Simulation summary

When Al2Cu2S2TeSe (Cm, #8) is calculated with DFT (PBEsol) (remark: without LO-TO splitting), the highest phonon wavenumber at q = 0 (without LO–TO splitting) is 382 cm⁻¹.

We ran HISS on α-Ti (P63/mmc) (+2.4% biaxial strain in the (10-10) plane) (remark: without LO-TO splitting) and found that its highest phonon wavenumber at q = 0 (without LO–TO splitting) is 191 cm⁻¹.

When MgTiZnGa (Pmmm, #47) is calculated with HISS (remark: without LO-TO splitting), the highest phonon wavenumber at q = 0 (without LO–TO splitting) is 336 cm⁻¹.

When NbW4VC6 (P-6m2, #187) is calculated with DFT (PBEsol) (remark: without LO-TO splitting), the highest phonon wavenumber at q = 0 (without LO–TO splitting) is 748 cm⁻¹.

We ran r2SCAN+D3(BJ) on I8BrCl3 (P1) (-2.25% biaxial strain in the (100) plane, other dimensions held) (remark: without LO-TO splitting) and found that its highest phonon wavenumber at q = 0 (without LO–TO splitting) is 315 cm⁻¹.

We ran DFT (LDA) on GaSbSSe2 (P3m1, #156) (remark: without LO-TO splitting) and found that its highest phonon wavenumber at q = 0 (without LO–TO splitting) is 239 cm⁻¹.

We ran DFT (PBEsol) on YZrAl (P4/nmm, #129) (remark: without LO-TO splitting) and found that its highest phonon wavenumber at q = 0 (without LO–TO splitting) is 255 cm⁻¹.

We ran PBEsol+U on BaSnV2O8 (P-3m1) (remark: without LO-TO splitting) and found that its highest phonon wavenumber at q = 0 (without LO–TO splitting) is 962 cm⁻¹.

We ran DFT (PBEsol) on CdGaSbSe (R3m, #160) (remark: without LO-TO splitting) and found that its highest phonon wavenumber at q = 0 (without LO–TO splitting) is 223 cm⁻¹.

When RbCsAg3AuAs2 (Cm, #8) is calculated with DFT (r2SCAN) (remark: without LO-TO splitting), the highest phonon wavenumber at q = 0 (without LO–TO splitting) is 290 cm⁻¹.

We ran DFT (LDA) on RbKZrF6 (P312, #149) (remark: doubtful: it relaxed to a cell whose proportions differ from the given one's by over 8%; without LO-TO splitting) and found that its highest phonon wavenumber at q = 0 (without LO–TO splitting) is 585 cm⁻¹.

We ran hybrid DFT (HSE06) on YAu2Si2 (I4/mmm) (remark: without LO-TO splitting) and found that its highest phonon wavenumber at q = 0 (without LO–TO splitting) is 498 cm⁻¹.

We ran PET-OMat-S (machine-learned potential) on Heusler Co2FeSi (+2.25% biaxial strain in the (001) plane, other dimensions held) (remark: without LO-TO splitting) and found that its highest phonon wavenumber at q = 0 (without LO–TO splitting) is 274 cm⁻¹.

When K2Li4PSb (Pmm2, #25) is calculated with optPBE-vdW (remark: without LO-TO splitting), the highest phonon wavenumber at q = 0 (without LO–TO splitting) is 444 cm⁻¹.

When MgZn5CdO7 (Cm, #8) is calculated with DFT (r2SCAN) (remark: without LO-TO splitting), the highest phonon wavenumber at q = 0 (without LO–TO splitting) is 597 cm⁻¹.

When KLaPbF6 (P3, #143) is calculated with PET-MAD-S 1.6 (machine-learned potential) (remark: without LO-TO splitting), the highest phonon wavenumber at q = 0 (without LO–TO splitting) is 385 cm⁻¹.

When Na2CdCl4 (Cmmm) is calculated with DFT (r2SCAN) (remark: without LO-TO splitting), the highest phonon wavenumber at q = 0 (without LO–TO splitting) is 220 cm⁻¹.

We ran DFT (PBEsol) on Fe4Co5 (I4/mmm, #139) (on the lattice of Fe4Pd5) (remark: without LO-TO splitting) and found that its highest phonon wavenumber at q = 0 (without LO–TO splitting) is 180 cm⁻¹.

When AgGaSe2 (P-4m2, #115) is calculated with DFT (PBEsol) (remark: without LO-TO splitting), the highest phonon wavenumber at q = 0 (without LO–TO splitting) is 259 cm⁻¹. As measured, AgGaSe2 (I-42d) has a highest zone-centre phonon of 254.8 cm⁻¹ (Raman scattering).

When CdZn2SSe2 (I-4m2, #119) (on the lattice of MgZn2SSe2) is calculated with DFT (PBEsol) (remark: without LO-TO splitting), the highest phonon wavenumber at q = 0 (without LO–TO splitting) is 292 cm⁻¹.

We ran DFT (PBEsol) on LuSc3In4 (I4/mmm, #139) (remark: without LO-TO splitting) and found that its highest phonon wavenumber at q = 0 (without LO–TO splitting) is 236 cm⁻¹.

We ran DFT (PBEsol) on SrSWO6 (P3) (remark: without LO-TO splitting) and found that its highest phonon wavenumber at q = 0 (without LO–TO splitting) is 980 cm⁻¹.

When Ba2YZrO6 (C2/m, #12) is calculated with DFT (r2SCAN) (remark: without LO-TO splitting), the highest phonon wavenumber at q = 0 (without LO–TO splitting) is 723 cm⁻¹.

We ran PET-OMat-S (machine-learned potential) on NbNiCuIn (F-43m, #216) (remark: without LO-TO splitting) and found that its highest phonon wavenumber at q = 0 (without LO–TO splitting) is 181 cm⁻¹.